DFT results

r2SCAN meta-GGA predicts that Y3Si6N11 in P4bm has a volume of 12 A^3/atom. r²SCAN+rVV10 gives BaBi2F12 in P-1 a volume of 14 A^3/atom. r2SCAN meta-GGA predicts that Li3BP2O8 in P-1 has a volume of 10 A^3/atom. When it is measured, the volume is 9.97 Å³/atom (293 K, diffraction). r2SCAN meta-GGA gives La2ZrO5 in Pnma a volume of 16 A^3/atom. r2SCAN meta-GGA predicts that Ba3Cu2Al2F16 in P2_1 has a volume of 13 A^3/atom. Experiment gives it a volume of 13.51 Å³/atom (diffraction). r²SCAN+rVV10 gives ordered MgTe0.75Se0.25 in P-4m2 a volume of 31 A^3/atom. r2SCAN meta-GGA predicts that LiAs in P2_1/c has a volume of 18 A^3/atom. Experiment gives it a volume of 18.01 Å³/atom (diffraction). r2SCAN meta-GGA gives NaH in Fm-3m a volume of 14 A^3/atom. Experiment gives it a volume of 14.53 Å³/atom (diffraction). r²SCAN+U gives manganite (MnO(OH)) a volume of 9 A^3/atom. When it is measured, the volume is 8.45 Å³/atom (diffraction). r²SCAN+rVV10 predicts that Na3Sr3GaP4 in P6_3mc has a volume of 25 A^3/atom. In the lab, it shows a volume of 25.49 Å³/atom (diffraction). r2SCAN meta-GGA predicts that RbZnBe3F9 in P-6c2 has a volume of 13 A^3/atom. r2SCAN meta-GGA gives Al10Si2O19 in Pm a volume of 11 A^3/atom. r²SCAN+rVV10 predicts that ordered In0.5Ga0.5PS4 in P222 has a volume of 27 A^3/atom. r2SCAN meta-GGA predicts that KNaS2O7 in P-1 has a volume of 14 A^3/atom. Experimentally, KNaS2O7 (P-1) has a volume of 14.00 Å³/atom (diffraction). r2SCAN meta-GGA gives Cr4SnSe8 in F-43m a volume of 23 A^3/atom. r²SCAN+rVV10 gives PrCoSi in P4/nmm a volume of 19 A^3/atom. r2SCAN meta-GGA predicts that Al2Sn(BO3)2F2 in I41/amd has a volume of 14 A^3/atom. When it is measured, the volume is 13.78 Å³/atom (296 K, diffraction). r2SCAN meta-GGA predicts that NdBO3 in P-1 has a volume of 12 A^3/atom. Measurements on NdBO3 (P-1) find a volume of 12.10 Å³/atom (293 K, diffraction). r2SCAN meta-GGA predicts that Ag4CdSi2S7 in Cc has a volume of 22 A^3/atom. r²SCAN+rVV10 predicts that Ag2HgGeTeS3 in Cm has a volume of 24 A^3/atom. r2SCAN meta-GGA gives CoCu2Al7 in P4/mnc a volume of 14 A^3/atom. r²SCAN+rVV10 gives AuInSe2 in I-42m a volume of 28 A^3/atom. r2SCAN meta-GGA predicts that Eu2VO4 in I4/mmm has a volume of 13 A^3/atom. In the lab, it shows a volume of 13.06 Å³/atom (diffraction). r²SCAN+rVV10 predicts that Ge2S3 in Pnma has a volume of 21 A^3/atom. r2SCAN meta-GGA gives Ba2SrTeO6 in C2/m a volume of 16 A^3/atom. r2SCAN meta-GGA gives Ca3MnN4 in Pnma a volume of 13 A^3/atom. r2SCAN meta-GGA gives ThGeS in I4/mmm a volume of 23 A^3/atom. When it is measured, the volume is 22.18 Å³/atom (diffraction). r2SCAN meta-GGA predicts that EuZnAsF in P4/nmm has a volume of 19 A^3/atom. r²SCAN+rVV10 predicts that Ag2HgSnTe3S in Cm has a volume of 31 A^3/atom. r2SCAN meta-GGA predicts that ScRu6P4 in P-6m2 has a volume of 14 A^3/atom. r2SCAN meta-GGA gives CaSnF6 in R-3 a volume of 17 A^3/atom. r2SCAN meta-GGA predicts that SrZnO2 in P3_121 has a volume of 15 A^3/atom. Experiment gives SrZnO2 (Pnma) a volume of 13.90 Å³/atom (diffraction).